Calculated properties

CeClMoO4 (Pc) / r2SCAN+U / μ_spin(Ce): 0.95 μB / μ_spin(Mo): 0.01 μB
CeIn3 (Pm-3m) / vdW-DF-cx / μ_spin(Ce): 0.76 μB [experimental value: ordered moment = 0.48 μB (for Ce, neutron diffraction)]
B8Ce15N25 (R-3c) / r2SCAN+D3 / μ_spin(Ce): 0.59 μB
MgCu2-type cerium dialuminide / LDA / μ_spin(Ce): 0.53 μB [experimental value: ordered moment = 0.53 μB (for Ce)]
rock-salt cerium monosulfide / vdW-DF-cx / μ_spin(Ce): 0.00 μB [experimental value: ordered moment = 0.57 μB (cubic, for Ce, 4.2 K)]
cerium tritelluride (Cmcm) / revPBE+D3 / μ_spin(Ce): 0.66 μB
CeIr2 (Fd-3m) / r2SCANh / μ_spin(Ce): 0.98 μB
cerium tetraboride (P4/mbm) / HSE06 / μ_spin(Ce): 0.90 μB
hexagonal cerium(III) oxide / vdW-DF3-opt2 / μ_spin(Ce): 0.81 μB
CeCoIn5 (P4/mmm) / vdW-DF-cx / μ_spin(Ce): 0.69 μB / μ_spin(Co): 0.00 μB
CeN (Fm-3m) / BEEF-vdW / μ_spin(Ce): 0.64 μB
monazite cerium phosphate / BLYP / μ_spin(Ce): 0.95 μB
CeCu2Si2 (I4/mmm) / BLYP / μ_spin(Ce): 0.62 μB [experimental value: ordered moment = 0.1 μB (for Ce, spin-density wave, stoichiometric, approximate, neutron scattering)]
AsCeRh (Pnma) / PBE / μ_spin(Ce): 0.00 μB
Bi4Ce3Pd3 (I-43d) / rVV10 / μ_spin(Ce): 0.00 μB
skutterudite CeRu4Sb12 / PBE+D3 / μ_spin(Ce): 0.58 μB
Ce6S17Si4 (P-1) / PBE+D3 / μ_spin(Ce): 1.00 μB
B2CeCo3 (P6/mmm) / r2SCANh / μ_spin(Ce): 0.66 μB / μ_spin(Co): 1.15 μB
CeSn3 (Pm-3m) / r2SCAN+D4 / μ_spin(Ce): 0.96 μB
CeWO4Cl (Pc) / r2SCAN+D4 / μ_spin(Ce): 0.94 μB